Computed values

Compound & Space group & System & measured & Method & Remark & Result \\
\hline
Al$_4$P$_2$AsSb & I$\bar{4}$ & - & - & PET-OMat-S (machine-learned potential) & - & formation energy from the elements -0.44 eV/atom \\
MgCdZn$_2$O$_4$ & P4/mmm & superlattice with a 1 + 1 repeat & - & PBE & doubtful: the gap is so narrow that the bands may be inverted & electron effective mass m* 0.20 m_e \\
In4Al2PNSb4 & P-4m2 & 1 + 1 superlattice & - & r2SCAN+D3(BJ) & - & DOS within ~0.4 eV of E$_F$ 0.096 states/eV per atom \\
ScBN2 & P3m1 & - & - & PBEsol & - & direction-averaged hole mass m$_h$ (harmonic mean) 0.957 m_e \\
WS$_2$ & - & isolated sheet & - & PBE+D3(BJ) & - & EA 3.76 eV \\
Fe$_2$PdPtNi$_4$ & Pm & superlattice with a 2 + 2 repeat & - & PBEsol & - & net magnetization 1.15 μ_B/atom \\
CdHgSSe & R3m & - & - & r2SCAN+D4 & - & formation energy from the elements -0.50 eV/atom \\
Hf$_2$Zr$_2$NbVN$_6$ & P3m1 & superlattice with a 2 + 2 repeat & - & PBE & - & net magnetization 0.03 μ_B/atom \\
Cd$_2$MnNiO$_4$ & P3m1 & superlattice with a 2 + 2 repeat & - & optB88-vdW & not the ground state; doubtful: it includes the strain energy of another functional's geometry & formation energy from the elements -1.16 eV/atom \\
HfTiTaNbN4 & P2 & 2 + 2 superlattice & - & r2SCAN & - & mass per unit volume 10.82 g/cm3; average nearest-neighbor distance 2.157 Å; unit-cell edge length a 5.379 Å; b 6.185 Å; unit-cell edge length c 5.422 Å; interaxial angle β in the conventional cell 108.8 degrees \\
AsSbSe$_2$Te & - & isolated sheet & - & r2SCAN & doubtful: it includes the strain energy of another functional's geometry & formation energy from the elements -0.07 eV/atom \\
GeSe2 & - & sheet & - & PBE & doubtful: it includes the strain energy of another functional's geometry & formation energy from the elements -0.12 eV/atom \\
Au$_2$CuIn & Pmmm & - & - & r2SCAN & - & cell volume per atom 17.0 Å³ per atom \\
HfSe2 & - & sheet & - & optB86b-vdW & - & calculated smallest valence-to-conduction band gap at the same k-point 1.208 eV \\
CoNiSi$_4$ & P4/mmm & - & - & rSCAN & doubtful: it includes the strain energy of another functional's geometry & formation energy from the elements -0.42 eV/atom \\
In$_2$GaP$_2$As & Imm2 & - & - & PBE & - & direction-averaged hole mass m$_h$ (harmonic mean) 0.077 m_e \\
hcp Ag & P6$_3$/mmc & - & volume = 17.81 Å³/atom (diffraction) & LDA & - & cell volume per atom 16.0 Å³ per atom \\
ZrS$_2$ & - & isolated sheet, two monolayers in the same orientation, sulfur above zirconium & - & HSEsol & - & calculated smallest valence-to-conduction band gap at the same k-point 2.500 eV \\
MnCdSn$_2$N$_2$P$_2$ & P3m1 & superlattice with a 1 + 1 repeat & - & PET-OMat-S (machine-learned potential) & - & cell volume per atom 19.4 Å³ per atom \\
V$_4$C$_2$AsP & P$\bar{3}$m1 & superlattice with a 2 + 2 repeat & - & PBEsol & - & cell volume per atom 11.2 Å³ per atom \\
Na$_2$Ag$_2$TeSe & P4/nmm & superlattice with a 2 + 2 repeat & - & PBEsol & - & mass per unit volume 5.633 g/cm3; average nearest-neighbor distance 2.872 Å; unit-cell edge length a 4.351 Å; unit-cell edge length c 14.58 Å; mean Se–neighbor distance (9 nearest neighbors) 2.951 Å; mean Te–neighbor distance (9 nearest neighbors) 3.029 Å \\
Ta$_4$Se$_7$S & Cm & - & - & PBE+D3(BJ) & - & calculated band gap 0.00 eV \\
HgZnSiSe$_4$ & I$\bar{4}$ & - & - & HSE06@PBE & - & calculated band gap 1.91 eV \\
InGaSe$_2$ & - & isolated sheet, 180°-twisted bilayer, Se-on-Se stacking & - & PBE+D3(BJ) & - & binding energy per unit area between the two layers 0.198 J/m2 \\